Calculated properties

Formula & Symmetry & Case & Functional & Average volume per atom [Å3/atom] & experiment \\
\hline
trigonal Te & P3221, trigonal & (0001) in-plane biaxial strain of -0.8% & PET-MAD-S 1.6+D3(BJ) (machine-learned potential) & 34.6 & unstrained Te (P3121): volume 33.94 Å³/atom (diffraction) \\
TaGe & F-43m, cubic & - & GGA-PBEsol & 24.1 & - \\